| formula | space group | experiment | method | remark | result |
|---|---|---|---|---|---|
| Mg4La2ZnHg3 | Amm2 | - | r2SCAN | - | volume 24.7 Å³/atom |
| Y2NiZn | P4/mmm | - | r2SCAN | - | lowest optical phonon at the zone centre (negative if imaginary) 94.52 cm⁻¹ |
| ramsdellite-type titania | - | volume 11.43 Å³/atom (diffraction) | PET-OMAD-S (machine-learned potential) | - | volume 11.3 Å³/atom |
| Mg2NiO3 | Immm | - | HSE06 | - | largest spin moment on one atom 1.717 μB |
| Ni6SiAs | P4/mmm | - | PET-OMat-S (machine-learned potential) | - | lowest optical phonon at the zone centre (negative if imaginary) 121.8 cm⁻¹ |
| LaCuZnGa2 | I-4m2 | - | r2SCAN | - | lowest optical phonon at the zone centre (negative if imaginary) 55.45 cm⁻¹ |
| HfCu6Ga | P4/mmm | - | r2SCAN | - | density of states within about 0.2 eV of the Fermi level 0.477 states/eV per atom |
| defect chalcopyrite CdAl2Te4 | - | - | vdW-DF3-opt2 | - | formation energy -0.44 eV/atom |
| Ca2BiBr | R-3m | - | r2SCAN+SOC | - | volume 32.9 Å³/atom |
| ZrTeHI | R3m | - | SevenNet-0+D3(BJ) (machine-learned potential) | without LO-TO splitting | highest zone-center phonon 899 cm-1 |
| ScSb3Se4Te2 | Pm | - | r2SCAN+D3(BJ) | without LO-TO splitting | highest zone-center phonon 241 cm-1 |
| Ca2AsH | P-3m1 | - | HSE06 | - | calculated band gap 1.15 eV |